formula & space group & theory & K_0 [GPa] & lab value \\
\hline
Cu2B2SeS3 & C2 & r²SCAN+rVV10 & 120 & - \\
Fe5B3 & I4/mcm & r²SCAN & 228 & - \\
tetragonal CaCuO2 & P4/mmm & r²SCAN & 137 & bulk modulus 96 GPa \\
hexagonal TiO (titanium monoxide) & P-62m & r²SCAN & 234 & - \\
Zr5VSb2 & I4/mcm & r²SCAN & 105 & - \\
tetragonal YPtGa5 & P4/mmm & r²SCAN & 93 & - \\
Ag2AsSe3 & Imm2 & r²SCAN & 41 & - \\
orthorhombic Co2AlB2 & Cmmm & r²SCAN & 229 & - \\
KNaGdTaO5 & P4/nmm & r²SCAN & 87 & - \\
tetragonal LaAgIn2 & I4/mmm & r²SCAN & 59 & - \\
ThNCl & P4/nmm & r²SCAN+rVV10 & 96 & - \\
HfZr3N4 & R-3m & GGA-PBEsol & 273 & - \\
orthorhombic K3AuGe4 & Pmmn & r²SCAN & 22 & - \\
rhombohedral BaHf(BO3)2 & R-3c & r²SCAN & 100 & - \\
spinel CdRh2O4 & - & r²SCAN & 189 & - \\
cubic Ba4SrBi3O12 & Im-3m & r²SCAN & 111 & - \\
orthorhombic Cu6SnGe & Pmm2 & r²SCAN & 133 & - \\
orthorhombic Ca6Zn2In & Immm & r²SCAN+rVV10 & 28 & - \\
Sc6IrO12 & R-3 & r²SCAN & 178 & - \\
rock-salt BaTe & Fm-3m & r²SCAN+rVV10 & 32 & bulk modulus 29.4 GPa (high-pressure x-ray diffraction) \\
FePd15Cu4 & P4/mmm & r²SCAN & 180 & - \\
rhombohedral SbSiTe3 & R-3 & r²SCAN+rVV10 & 25 & - \\
Ti5Ni3 & P4/mmm & r²SCAN & 153 & - \\
Mg4TeSe3 & R3m & r²SCAN & 46 & - \\